Calculated properties

[optB88-vdW] PtMo2VTe8 [P2/m]: calculated energy gap = 0.0 eV
[DFT-PBEsol] ZnCu2Pt2 [R-3m]: calculated energy gap = 0.0 eV
[QSGW] COS [R3m], 0.5 GPa: calculated energy gap = 9.3 eV
[mBEEF] Mo2ZnO4 [Fd-3m], +1.5% uniaxial strain along [110]: calculated energy gap = 0.0 eV
[rev-vdW-DF2] Ti5SSe5Te4 [P3m1], on the lattice of Hf5SSe5Te4: calculated energy gap = 0.0 eV
[DFT-PBEsol] Mg2BiSbO6 [R-3]: calculated energy gap = 2.7 eV
[HSE06+D3(BJ)] C9H11NO3 [P1], 1 GPa: calculated energy gap = 4.6 eV
[DFT-HSE06] GeSe2 [C2/c], lattice parameters set to SiSe2 values: calculated energy gap = 1.1 eV; vs expt.: unstrained GeSe2 (amorphous): optical gap 2.1 eV (298 K)
[DFT-HSE06] CdCu4Hf [F-43m]: calculated energy gap = 0.0 eV
[DFT-HSE06] V2CdCaO7 [C2]: calculated energy gap = 4.6 eV
[r2SCAN+D3(BJ)] N [P-1], 3 GPa: calculated energy gap = 6.6 eV; vs expt.: N2 (Pa-3): optical gap 8.5 eV (film, 6 K, VUV absorption)
[DFT-HSE06] PbGe3S2Te2 [R-3m]: calculated energy gap = 0.7 eV
[DFT-HSE06] AlCaCl6 [Fm-3m]: calculated energy gap = 0.0 eV
[DFT-HSE06] Zn2In2O5 [P-3m1]: calculated energy gap = 2.4 eV; vs expt.: Zn2In2O5 (phase not stated): band gap 2.9 eV (3.6e+20 carriers per cm³)
[DFT-r2SCAN] InSc2YN4 [Pmmm]: calculated energy gap = 1.1 eV
[MS-PBEl] C16H6Cl2N4 [P21/c], 1.5 GPa: calculated energy gap = 1.5 eV
[DFT-HSE06] In3MgBa [I-4m2], uniaxially strained by -0.75% along [100]: calculated energy gap = 0.0 eV
[DFT-HSE06] Co5MoTaW [Cm]: calculated energy gap = 0.0 eV
[DD-RSH-CAM] Ca2Ta2O7 [Fd-3m]: calculated energy gap = 4.6 eV
[DFT-HSE06] Ni2PdPtFe6 [P4mm], ε_biax = -4.5% in the (001) plane, all other strains zero: calculated energy gap = 0.0 eV
[DFT-HSE06] Ga4Au3AgO8 [R-3m]: calculated energy gap = 1.3 eV
[mTASK] SbNO [Cc]: calculated energy gap = 2.8 eV
[r2SCAN+D3(BJ)] Sr2TiIrO6 [C2/m], on the lattice of Sr2HfIrO6: calculated energy gap = 0.0 eV
[DFT (LDA)] InRhNbLi [F-43m]: calculated energy gap = 0.5 eV